Computed values

## triclinic Nb4GeSe8 (space group P-1), neutral Ge on the Nb site (Ge_Nb) (site 1 of 2), supercell size: 26 atoms, reference: pure elements
mBEEF results
remark: doubtful: it includes the strain energy of another functional's geometry
formation energy: 3.5 eV

## orthorhombic CoPd2 (space group Immm), (001) slab, thickness t = 4.0 Å
BLYP results
net magnetic moment: 0.9 μB per atom

## tetragonal Ca2ZnN2 (space group I4/mmm)
vdW-DF-cx results
remark: doubtful: it includes the strain energy of another functional's geometry
formation energy: -0.9 eV per atom
experiment: formation enthalpy -379 kJ/mol (298 K, calorimetry)

## monoclinic In3Ga3SSe5 (space group Cm), two-dimensional (2D) nanosheet, N = 2 layers
rVV10 results
cleavage energy: 0.3 J/m²

## rhombohedral Ag3Cu7 (space group R-3m), Mg dopant on an Ag site (Mg_Ag) (next to 9 Ag and 3 Cu), 16.7% Mg doping
GAM results
density of states within about 0.4 eV of the Fermi level: 0.280 states/eV per atom

## monoclinic Mg4SnSiO8 (space group C2/m), neutral Si self-interstitial (Si_i), 28-atom host supercell
HSE06 results
theoretical widest gap near the Fermi level: 1.821 eV
theoretical gap between filled and empty levels: 1.821 eV

## trigonal Pt4Cu2Al9 (space group P3m1), neutral vacancy on the Pt sublattice (V_Pt) (site 3 of 4), supercell size: 45 atoms, reference: pure elements
BEEF-vdW results
remark: doubtful: it includes the strain energy of another functional's geometry
formation energy: 2.9 eV

## tetragonal TaCu2Al (space group P4mm), (110) slab, thickness t = 6.0 Å
r2SCAN+SOC results
surface energy: 2.1 J/m²

## tetragonal RbNaSe (space group P4/nmm), (100) slab, thickness t = 12.0 Å
HSEsol results
theoretical smallest direct gap: 2.522 eV

## CeMo6S8 (space group R-3), Nb substituting for Mo, 1 in 12
PBEsol results
lattice constant a: 8.943 Å
lattice constant c: 11.40 Å
mean distance from the doped site to its 9 nearest neighbours: 2.608 Å
change in volume per atom: 0.473 %

## orthorhombic Cu2SnTe3 (space group Imm2), (010) slab, thickness t = 12.9 Å
HSE06 results
ionization potential: 4.8 eV

## hexagonal NaAuC2 (space group P-6m2)
sX-LDA results
theoretical band gap: 2.8 eV

## SrCa2Te3 (space group Immm), (010) surface, 16.1 Å film
r2SCAN results
surface energy: 0.3 J/m²

## monoclinic SrAu2Sn2 (space group P2_1/m)
rev-vdW-DF2 results
remark: doubtful
density of states within about 0.2 eV of the Fermi level: 0.444 states/eV per atom

## orthorhombic Cu2GaAlO4 (space group Imm2), Pb dopant on a Cu site (Pb_Cu) (site 2 of 3), 1-in-8 replacement
vdW-DF3-opt1 results
theoretical widest gap near the Fermi level: 0.255 eV
theoretical gap between filled and empty levels: 0.000 eV
experiment: undoped CuAl0.5Ga0.5O2 (alloy, R-3m): band gap 2.84 eV (optical absorption)

## tetragonal BeZnSn2As4 (space group I-42m), (100) slab, thickness t = 5.8 Å
LDA results
remark: doubtful: it includes the strain energy of another functional's geometry
surface energy: 1.0 J/m²

## orthorhombic CsGaP (space group Immm)
PBEsol results
volume: 32 Å³ per atom

## tetragonal Zn2SeTe (space group I-42d), (110) slab, thickness t = 6.2 Å
r2SCAN+rVV10 results
surface energy: 0.5 J/m²

## MnP-type tungsten phosphide (space group Pnma)
HSE06 results
density of states within about 0.2 eV of the Fermi level: 0.275 states/eV per atom

## tetragonal silver hexafluorotantalate (space group P4_2/mcm), Br dopant on a F site (Br_F) (site 1 of 2), 1-in-24 replacement
r2SCAN results
lattice constant a: 5.114 Å
lattice constant c: 9.237 Å
mean distance from the doped site to its nearest neighbour: 2.531 Å
change in volume per atom: 3.278 %

## orthorhombic La3AlO6 (space group Cmc2_1), H dopant on an O site (H_O) (site 3 of 4), 1-in-24 replacement
RS-DDH results
theoretical widest gap near the Fermi level: 4.331 eV
theoretical gap between filled and empty levels: 1.939 eV
net spin moment of the cell: 1 μB
largest spin moment on one atom: 0.048 μB

## orthorhombic Hg5Se3Te2 (space group Imm2)
Stillinger-Weber (force field) results
bulk modulus: 47 GPa

## rhombohedral InGa2B2As5 (space group R3m), Al dopant on a B site (Al_B) (site 2 of 2), 1-in-8 replacement
r2SCAN results
lattice constant a: 3.860 Å
lattice constant c: 47.91 Å
mean distance from the doped site to its 4 nearest neighbours: 2.471 Å
change in volume per atom: 2.275 %

## tetragonal Cd3SnSe4 (space group I-42m), (100) slab, thickness t = 9.4 Å
HSE06 results
theoretical smallest direct gap: 0.566 eV